Simulation summary

formula; symmetry; case; functional; remark; result; observed
W₂MoSi₆; C222; uniaxial strain ∥ [001]: +1%; CHGNet 0.3.0 (machine-learned potential); -; volume 13.6 Å³ per atom; -
Ce₄AuZnCu₂; Pmmm; -; DFT (PBE); -; density of states within about 0.2 eV of the Fermi level 2.296 states/eV per atom; -
Pb₂SnTiO₆; P4/mmm; -; PBEsol+U; -; calculated smallest direct gap 2.110 eV; -
Li₈TiGeO₈; Amm2; -; rigid-ion Morse (force field); -; "shear modulus (Hill average) 40.42 GPa; Young's modulus (Hill average) 107.7 GPa; Poisson's ratio (Hill average) 0.333; longitudinal speed of sound in a polycrystal 7.572 km/s; transverse speed of sound in a polycrystal 3.790 km/s; elastic Debye temperature 588.2 K"; -
ZrCo₆Ge₆; P6/mmm; -; DFT (PBE); -; "lattice constant a 5.067 Å; lattice constant c 7.773 Å"; a = 5.061, c = 7.808 Å (diffraction)
LaLuAl2O6; R32; -; PET-MAD-S 1.6 (machine-learned potential); -; volume 10.4 Å³ per atom; -
GeHf₅N₈; I4̄; -; PET-OMat-S (machine-learned potential); -; volume 14.7 Å³ per atom; -
Mo₃SnSe₈; P6̄m2; -; DFT-LDA; -; density of states within about 0.4 eV of the Fermi level 0.179 states/eV per atom; -
K2In2IClBr2; P4mm; -; r2SCAN meta-GGA; -; mean electron effective mass 0.78 electron masses; -
Mg₅ZnO₆; P2/m; -; MACE-MPA-0 (machine-learned potential); -; volume 9.7 Å³ per atom; -
WMnZnAl₉; P6̄m2; -; revPBE; -; "density of states within about 0.4 eV of the Fermi level 0.435 states/eV per atom; spin polarisation near the Fermi level -11.12 %; largest spin moment on one atom 1.580 μB"; -
Cu3SbS4; I-43m; -; r2SCAN meta-GGA; -; formation energy 0.24 eV per atom; Cu3SbS4 (I-42m): formation enthalpy = -248 kJ/mol (powder, 298 K, EMF)
CrMn₃Ge₄; R3; -; DFT (PBEsol); doubtful: it includes the strain energy of another functional's geometry; formation energy -0.13 eV per atom; -
AgCu₂Sb; P3m1; -; r2SCAN meta-GGA; -; density of states within about 0.4 eV of the Fermi level 0.357 states/eV per atom; -
ε-TaN; P6̄2m; (101̄0)-plane biaxial strain: -1.5%; DFT (PBEsol); -; "density of states within about 0.2 eV of the Fermi level 0.095 states/eV per atom; energy relative to the unstrained cell 10.78 meV/atom; mean in-plane stress, positive in tension -10.53 GPa"; -
NbW3S8; Pmm2; -; DFT-LDA; doubtful: it includes the strain energy of another functional's geometry; formation energy -1.16 eV per atom; -
MgZn₃O₄; Pmm2; -; PET-OMat-S (machine-learned potential); without LO-TO splitting; highest zone-center phonon frequency 532 cm⁻¹; -
TiPt₃Si₃Ge; Pm; uniaxial strain ∥ [010]: +1%; DFT (PBE); -; "longest distance from Pt to its first shell of neighbours 2.928 Å; mean transverse strain -0.325 %"; -
Pb2ZrTiO6; Pmm2; -; SevenNet-l3i5+D3(BJ) (machine-learned potential); -; volume 14.0 Å³ per atom; -
GeSiO₄; Cmmm; (001)-plane biaxial strain: -3%; DFT (PBEsol); -; "lowest optical phonon at the zone centre (negative if imaginary) 171.0 cm⁻¹; mean electronic relative permittivity 3.826"; -
TaNb₃N₄; Pmm2; -; WC; -; hole mass (harmonic mean over directions) 0.831 m_e; -
Co₂RuSi₆; P3̄m1; -; MACE-MPA-0 (machine-learned potential); -; "shear modulus (Hill average) 34.55 GPa; Young's modulus (Hill average) 97.19 GPa; elastic constant C11 229.8 GPa; elastic constant C12 141.2 GPa; elastic constant C13 142.9 GPa; elastic constant C33 246.8 GPa"; -
In₂PN; P3m1; pressurized to 2 GPa; DFT (PBE); -; "lattice constant a 3.838 Å; lattice constant c 6.395 Å; density 5.590 g/cm³; mean distance to the nearest neighbour 2.277 Å; shortest distance from P to its first shell of neighbours 2.466 Å; longest distance from P to its first shell of neighbours 2.556 Å"; -
HfZrO₄; P4̄m2; (001)-plane biaxial strain: +1%; rev-vdW-DF2; -; calculated smallest direct gap 4.184 eV; -
NiCdO₄; Amm2; -; PBE+D3(BJ); -; "lattice constant a 3.693 Å; lattice constant b 3.052 Å; lattice constant c 11.49 Å; density 6.028 g/cm³; mean distance to the nearest neighbour 1.961 Å; shortest distance from O to its first shell of neighbours 1.898 Å"; -
Y₅InN₆; P2/m; -; DFT (PBEsol); -; mean distance from the Y site to its 6 nearest neighbours 2.410 Å; -
Ru₇Co; P4/mmm; uniaxial strain ∥ [001]: -0.8%; r2SCAN meta-GGA; -; "density of states within about 0.2 eV of the Fermi level 1.096 states/eV per atom; energy relative to the unstrained cell 1.044 meV/atom; uniaxial stress, positive in tension -2.938 GPa"; -
KSbO3; R-3; -; PBE+D3; -; calculated band gap 2.95 eV; -
GeSc₂Te₄; F222; -; PET-OMat-S (machine-learned potential); -; volume 29.5 Å³ per atom; -
VReS₄; P3̄m1; (0001)-plane biaxial strain: +0.5%; PBE+D3(BJ); -; "lattice constant a 3.149 Å; lattice constant c 23.05 Å; density 6.128 g/cm³; mean distance to the nearest neighbour 2.365 Å; shortest distance from Re to its first shell of neighbours 2.385 Å; longest distance from Re to its first shell of neighbours 2.409 Å"; -
BAl2N3; P3m1; at 12 GPa; PBE+D2; -; calculated band gap 3.10 eV; -
Zr₂NbWC₄; C2/m; uniaxial strain ∥ [100]: +1.2%; DFT (PBEsol); -; volume 11.6 Å³ per atom; -